Simulation summary

Task: estimate the r2SCAN+rVV10 result for TaNiTe5 in Cmcm.
Answer: compression modulus 37 GPa

Task: estimate the r2SCAN+DMFT at 600 K, paramagnetic result for fresnoite-type Cs$_{2}$V$_{3}$O$_{8}$.
Answer: largest equal-time local moment along one axis in DMFT 1.60 μB, largest screened local moment along one axis from paramagnetic DMFT 0.95 μB and DMFT band gap in the paramagnetic phase 1.25 eV

Task: estimate the PBEsol+DMFT at 600 K result for Ni3AlO6 in P-3m1.
Answer: magnetic-ion contribution to the states at the poorer edge of that gap 0.00 %

Task: estimate the PBEsol+DMFT at 562 K with U = 5.2 eV, J = 0.71 eV and a fixed double counting, paramagnetic result for Dy6Mn23 in Fm-3m (u: 5.2, j: 0.71, double counting: fixed, bands: pbesol, kelvin: 562) (remark: 4f levels left out; 4f moments left out).
Answer: PM-state E$_{gap}$ (DMFT) 0.0 eV, largest screened local moment along one axis from paramagnetic DMFT 3.31 μB and largest equal-time local moment along one axis in DMFT 3.54 μB

Q: What does HSE06 give for BaAu2SiSe4 in I222?
A: The calculated minimum vertical gap between the valence and conduction bands is 1.78 eV and the calculated E$_{g}$ (with SOC) is 1.51 eV.

Q: What does r2SCAN+rVV10 give for Hg$_{3}$In$_{2}$Se$_{6}$ in No. 146?
A: The magnetic moment is 0.0 μ_B/atom.

Task: estimate the r2SCAN+D4 result for CH$_{4}$ in No. 217.
Answer: calculated minimum vertical gap between the valence and conduction bands 8.49 eV

Q: What does r²SCAN give for a Tc$_{4}$Co$_{11}$Ge$_{5}$(10$\bar{1}$1) slab in No. 166?
A: The surface energy σ is 2.1 J m-2.

Q: What does MS2 give for Sr$_{3}$Au$_{8}$ in No. 71?
A: The ΔH$_{f}$ is -0.5 eV per atom.

Task: estimate the AFQMC on cohesion (with the RPA's size correction) result for β-MoSi$_{2}$ in No. 180.
Answer: E$_{coh}$ (AFQMC) 5.93 eV per atom and ratio of the correlation contribution to the total cohesive energy 72 %

Task: estimate the r²SCAN result for V3GaN in Cmcm (remark: the magnetic order is undecided).
Answer: magnetic moment 0.0 μ_B/atom

Q: What does r2SCAN+U give for perovskite YFeO$_{3}$?
A: The spontaneous weak-ferromagnetic magnetisation μ_0M is 9.7 mT.

Task: estimate the r²SCAN result for Zr8FeRh3 in C222 (remark: the magnetic order is undecided).
Answer: largest local moment 2.44 μB, J$_{s}$ 0.11 T, absolute DOS spin polarization at E$_{F}$ 0.00 % and magnetic energy difference ΔE = E$_{other}$ − E$_{FM}$ (lowest-energy other order) 3 meV per magnetic atom

Task: estimate the r2SCAN+rVV10 result for CsSe$_{4}$ in No. 57.
Answer: atomic volume 33 Å^3/atom
Experimentally, CsSe4 (Pbcm) has a volume of 33.06 Å³/atom (diffraction).

Q: What does vdW-DF-cx give for Al2As2Te5 in P-3m1?
A: The ρ$_{calc}$ is 5.91 g/cm3, the decomposition energy (negative if stable) is 80 meV/atom and the electronic DOS g(E$_{F}$) is 0.47 per eV per atom.

Q: What does HSE06 give for PtGeSe in Pca21?
A: The calculated minimum vertical gap between the valence and conduction bands is 1.54 eV, the ρ$_{calc}$ is 10.48 g/cm3 and the decomposition energy (negative if stable) is -172 meV/atom.
In the lab, it shows a density of 10.57 g/cm³ (X-ray density).

Task: estimate the r²SCAN result for a Li$_{2}$BaGa$_{2}$Ge$_{2}$(10$\bar{1}$4) slab in No. 166.
Answer: vacuum work function 3.0 eV

Q: What does r²SCAN give for Ba2GaGeN in P21/m?
A: The magnetic moment is 0.0 μ_B/atom.

Task: estimate the r²SCAN result for LiSrN in P42/mmc.
Answer: compression modulus 58 GPa

Task: estimate the r²SCAN result for Ba3Sb2O6 in P-1.
Answer: G 20 GPa and Young's modulus E 53 GPa

Task: estimate the r²SCAN result for K$_{2}$SrCdSb$_{2}$ in No. 26.
Answer: ΔH$_{f}$ -0.8 eV per atom

Q: What does r²SCAN give for Y$_{3}$C$_{2}$ in No. 12?
A: The largest local moment is 0.05 μB, the J$_{s}$ is 0.11 T and the absolute DOS spin polarization at E$_{F}$ is 48 %.

Task: estimate the r²SCAN result for In$_{2}$Bi in No. 194.
Answer: ΔH$_{f}$ 0.0 eV per atom

Task: estimate the r2SCAN+DMFT at 600 K with a fixed double counting result for Li$_{3}$Ca$_{2}$Ni$_{3}$N$_{3}$ in No. 10 (double counting: fixed, bands: r2scan, kelvin: 600).
Answer: DMFT magnetic-ion character of the band-edge states (lesser of the two edge values, 0 if there is no gap or a broad band defines it) 0.00 %

Task: estimate the AMSET (on r2SCAN's bands) result for Cd5TeSe4 in P3m1.
Answer: electron mobility in the cell 624.8 cm2/V·s and μ$_{p}$ in the cell 68.3 cm2/V·s

Task: estimate the r²SCAN result for Fe$_{5}$Si$_{3}$ in No. 193.
Answer: μ_0M (r2SCAN) 0.00 T

Task: estimate the r²SCAN result for GdNi4B in P6/mmm.
Answer: G 82 GPa and Young's modulus E 212 GPa

Task: estimate the r2SCAN+rVV10 result for the (001) surface of YVO3 in Pnma.
Answer: surface energy σ 1.9 J m-2

Q: What does derived from the RPA on the volume (on r2SCAN's orbitals) give for hexagonal MoTe$_{2}$?
A: The RPA mass density is 7.57 g/cm3.
As measured, it has a density of 7.7 g/cm³.

Q: What does r²SCAN give for AlSb$_{2}$Se$_{2}$Cl$_{4}$ in No. 2?
A: The G is 4 GPa and the Young's modulus E is 11 GPa.

Task: estimate the r²SCAN result for Y3CuGeSe7 in P63.
Answer: ΔH$_{f}$ -1.5 eV per atom

Task: estimate the r2SCAN+D4 result for S$_{2}$Br$_{2}$ in No. 41.
Answer: G 6 GPa and Young's modulus E 14 GPa